Q: What does AM05 give for the tantalum niobium carbide TaNb2C3 [P-6m2, No. 187] (with the lattice vectors of TaMo2C3)?
A: The calculated band gap Eg is 0.00 eV.

Q: What does rVV10 give for NS2O [P-1, No. 2] (P = 4 GPa)?
A: The mean atomic volume is 15.4 A^3/atom.

Q: What does r2SCAN give for the copper nickel antimonide CuNiSb [F-43m, No. 216]?
A: The λep is 0.346 and the electronic mean free path ℓ at 300 K is 10.70 nm.

Q: What does MS1 give for the molybdenum aluminum germanide Mo6AlGe [Pm-3, No. 200]?
A: The enthalpy of formation is -0.22 eV per atom.

Task: estimate the PBEsol+DMFT result for LiRuAs2O6 [R3] (remark: not the ground state).
Answer: calculated band gap Eg 1.03 eV

Q: What does PET-OMAD-S (machine-learned potential) give for In2SbPS6 [Pmn2_1, No. 31]?
A: The softest optical mode frequency at q = 0 (negative if unstable) is -145.8 cm^-1.

Q: What does SevenNet-0 (machine-learned potential) give for the molybdenum cobalt phosphide Mo2CoP [Amm2, No. 38] (remark: doubtful: it relaxed to a cell whose proportions differ from the given one's by over 8%)?
A: The softest optical mode frequency at q = 0 (negative if unstable) is 31.54 cm^-1.

Q: What does TPSSh give for the barium nickel oxide BaNiO2 [Cmcm, No. 63] (+2.4% [001]/[010] shear strain)?
A: The calculated band gap Eg is 1.78 eV.

Q: What does PET-OMat-S (machine-learned potential) give for In4AsSb3 [Pmm2] (-1% biaxial strain in the (001) plane) (remark: without LO-TO splitting)?
A: The highest phonon wavenumber at q = 0 (without LO–TO splitting) is 192 cm^-1.

Q: What does PBEsol give for the yttrium gallium aluminum nitride YGa2AlN4 [Pmm2, No. 25] (with the lattice vectors of ScGa2AlN4)?
A: The static dielectric constant κ is 11.0.

Task: estimate the PBEsol result for rock-salt TiN [Fm-3m] (+1% biaxial strain in the (111) plane).
Answer: mean atomic volume 9.4 A^3/atom
Measurements on unstrained TiN (Fm-3m) find a volume of 9.49 Å³/atom (diffraction).

Q: What does LDA give for intermetallic SrCd2Ga2 [I4/mmm, No. 139]?
A: The density of states N(E) averaged over approximately EF ± 0.2 eV is 0.347 states/eV per atom.

Q: What does PBEsol give for zinc-blende beryllium monosulfide (ε_biax = -1.5% in the (111) plane)?
A: The elastic strain energy is 4.834 meV per atom and the mean in-plane normal stress in the tension-positive convention is -3.676 GPa.

Q: What does rSCAN give for HfRu2P2 [I4/mmm]?
A: The enthalpy of formation is -0.85 eV per atom.

Task: estimate the r2SCAN result for LaRu2Sb2 [I4/mmm].
Answer: product of resistivity and electron mean free path along the c direction 12.06 10⁻¹⁶ Ω m²

Task: estimate the PBEsol+SOC result for L21 TiPd2In.
Answer: calculated band gap Eg 0.00 eV